DFT results

We ran DFT-PBEsol on AlB2N3 (space group Imm2) (at 6 GPa) (remark: without LO-TO splitting) and found that its highest-frequency Γ mode without LO–TO splitting is 966 cm^-1.
We ran vdW-DF2 on BeCuAgGeTe4 (space group I-4) and found that its heat of formation is -0.14 eV per atom.
We ran DFT-PBEsol on Fe2P2O7 (space group C2/m) and found that its mean atomic volume is 10.9 Å^3/atom. As measured, Fe2P2O7 (P21/c) has a volume of 11.11 Å³/atom (298 K, diffraction).
We ran HISS on tungsten diarsenide (WAs2) (space group P6_422) and found that its lowest zone-center optical phonon frequency (negative if imaginary) is -113.7 cm^-1.
We ran SCAN on MoIr2Al intermetallic (space group P4/mmm) (remark: doubtful: it includes the strain energy of another functional's geometry) and found that its heat of formation is -0.79 eV per atom.
We ran PBEsol+D3(BJ) on Mg6Se2TeS3 (space group P1) and found that its theoretical minimum direct band gap is 2.545 eV.
When Ag2In2Se3Te (space group C2) is calculated with r2SCAN+D3(BJ)-ATM, the heat of formation is -0.47 eV per atom.
When CsAuBr2 (space group C2/m) is calculated with DFT-PBEsol, the mean atomic volume is 54.2 Å^3/atom.
When CuHgInTe3 (copper mercury indium telluride) (space group Cm) is calculated with DFT (LDA) (remark: doubtful: it includes the strain energy of another functional's geometry), the heat of formation is -0.18 eV per atom.
When ZrMoSe3Te (space group P3m1) is calculated with rVV10, the electronic DOS in a window of about ±0.2 eV centered on the Fermi energy is 0.381 states/eV per atom.
We ran DFT (LDA) on Cd3Hg2Se5 (cadmium mercury selenide) (space group I-4m2) (under uniaxial strain of +2% in the [100] direction) and found that its strain energy per atom is 1.505 meV/atom and its axial stress under uniaxial loading (tensile positive) is 0.884 GPa.
When Na2LiTaSSe3 (space group Cm) is calculated with DFT (r2SCAN), the total (electronic + ionic) dielectric constant is 3.5.
When PdAg2Ga intermetallic (space group Fmmm) is calculated with DFT (LDA) (remark: doubtful: it includes the strain energy of another functional's geometry), the heat of formation is -0.20 eV per atom.
We ran DFT-PBEsol on Nb3Co2Cu intermetallic (space group P-3m1) and found that its incompressibility is 201 GPa.
We ran optB88-vdW on HfPdAgSi2 (hafnium palladium silver silicide) (space group I-4m2) and found that its electronic DOS in a window of about ±0.2 eV centered on the Fermi energy is 0.303 states/eV per atom.
When MgGe3O4 (space group I4mm) is calculated with mBJ, the CBM effective mass is 0.46 m0.